Simulation summary

| crystal | space group | theory | mean atomic volume [A^3/atom] | measured |
|---|---|---|---|---|
| Zr3Nb4N8 | No. 8 | r²SCAN | 12 | - |
| ZrNi4Ag | No. 216 | r²SCAN | 13 | - |
| AgHg4SbTe3 | No. 215 | r2SCAN+rVV10 | 32 | - |
| CaLaMgTaO6 | No. 4 | r2SCAN+U | 12 | - |
| CaCO3 | C2221 | r²SCAN | 10 | CaCO3 (R-3c): volume = 12.25 Å³/atom (295 K, diffraction) |
| Mn2Cu | No. 139 | r²SCAN | 13 | - |
| K2PtCl6-type K2SiH6 | - | r²SCAN | 13 | - |
| NiSc2SbO6 | P-31m | r2SCAN+U+rVV10 | 12 | - |
| CaRu2Se5 | No. 4 | r²SCAN | 20 | - |
| Sn3GeTe4 | R3m | r2SCAN+rVV10 | 31 | - |
| Co2HfO6 | P-31m | r²SCAN | 10 | - |
| CdTe | No. 136 | HSE06+D3 | 35 | CdTe (F-43m): volume = 34.01 Å³/atom (diffraction) |